DFT results

Formula, Symmetry, Case, Functional, Remark, Result, lab value
ordered Ti0.5Zr0.5Sn0.5Si0.5O4, P-1, -, GGA-PBE, -, hole effective mass (harmonic mean over directions) 1.861 m0; highest phonon frequency at q = 0 for the cell used in the calculation 776.3 cm⁻¹, -
layered perovskite KLaTiO4, -, -, HSE, -, calculated band gap 4.04 eV, band gap 4.09 eV (powder)
BiSb(11-20) surface, R3m, 11.1 Å film, GGA-PBEsol, -, average distance from each atom to its closest neighbor 2.913 Å; geometric slab thickness excluding atomic radii 8.622 Å; smallest interatomic separation 2.821 Å, -
fluorite-type PbF2(111) surface, -, 13.8 Å film, GGA-PBE, -, surface energy σ 0.19 J/m2, -
NbW2MoSe8, Imm2, -, optB88-vdW, -, formation enthalpy -0.64 eV/atom, -
wurtzite AlN, P63mc, "neutral V_N, 36-atom cell, N-rich", GGA-PBE, -, ΔEf 5.93 eV, -
LaI3, R-3, "nanosheet, 1 layer", r²SCAN+D3(BJ), -, EA 3.56 eV, -
Al2Cu, -, "(110) film, about 8 Å thick, with In for the outermost Al", GGA-PBEsol, -, calculated band gap 0.00 eV, -
NaBiS2(11-20) surface, R-3m, 8.0 Å film, GGA-PBEsol, -, ionization potential (IP) 4.79 eV, -
Sn3S4Se2, C2/m, "nanosheet, 2 layers", vdW-DF-C09, -, calculated band gap 0.82 eV, -
CaZn2Ge2(100) surface, P4/nmm, 8.5 Å film, GGA-PBEsol, -, average distance from each atom to its closest neighbor 2.617 Å; geometric slab thickness excluding atomic radii 6.623 Å; smallest interatomic separation 2.434 Å, -
BaSr2PbO, P4/mmm, -, r²SCAN, -, highest phonon frequency at q = 0 for the cell used in the calculation 255.0 cm⁻¹; ΔH_mix relative to Ba3PbO (Pm-3m) and Sr3PbO (Pm-3m) 27.67 meV per atom, -
ordered HfSnS1.5Te1.5Se, Pm, -, r²SCAN+D3(BJ), -, theoretical density 6.199 g/cm^3; average distance from each atom to its closest neighbor 2.641 Å; cell length a 6.762 Å; b-axis lattice constant 3.742 Å; c-axis lattice parameter 13.05 Å; conventional-cell β 92.93 °, -
CdSnP2(11-20) surface, P3m1, 8.3 Å film, WC, -, "calculated direct gap Eg,dir 0.697 eV", bulk CdSnP2 (I-42d): band gap 1.17 eV
ordered Mg0.5Zn0.5F2, Cmmm, "neutral V_Mg, under -2% of biaxial strain in the (001) plane ({001} on the underlying tetragonal axes), 24-atom cell", GGA-PBE, doubtful, total spin magnetic moment of the cell 0.313 Bohr magnetons; largest on-site spin moment 0.249 Bohr magnetons, -
ordered In0.5Ga0.5P, P3m1, -, GGA-PBEsol, -, formation enthalpy -0.27 eV/atom, -
ordered Ga0.4Al0.6As(11-20) surface, Cm, 8.0 Å film, PET-MAD-S 1.6 (machine-learned potential), -, surface energy σ 0.78 J/m2, -
defect chalcopyrite CdGa2Se4, I-4, "neutral V_Ga (site 1 of 2), 35-atom cell", r²SCAN, -, mean radial displacement of the defect's first coordination shell (positive outward) -0.507 Å; maximum host-atom displacement 0.780 Å, -
K4BrCl3, Pm-3m, -, LDA, doubtful: it includes the strain energy of another functional's geometry, ΔH_mix relative to KCl (Fm-3m) and KBr (Fm-3m) 8.640 meV per atom, -
B4 MgO(10-10) surface, -, 8.6 Å film, HSE06@PBE, -, ionization potential (IP) 6.77 eV, MgO (Fm-3m): ionisation energy 9.1 eV (UPS)
Sr2ScVO6, I4/m, -, PW91, -, formation enthalpy -3.17 eV/atom, -
ordered H2Mg0.5Zn0.5O2, C2/m, "Cu_Mg, 1 in 4", HSE, doubtful, calculated largest energy gap near the Fermi level 4.170 eV, -
MgSn3O4, I4mm, "nanosheet, 2 layers", PBEsol+D3, -, me* 0.79 m0, -
Hf2CN(10-10) surface, R-3m, 5.5 Å film, LDA, -, workfunction 4.22 eV, -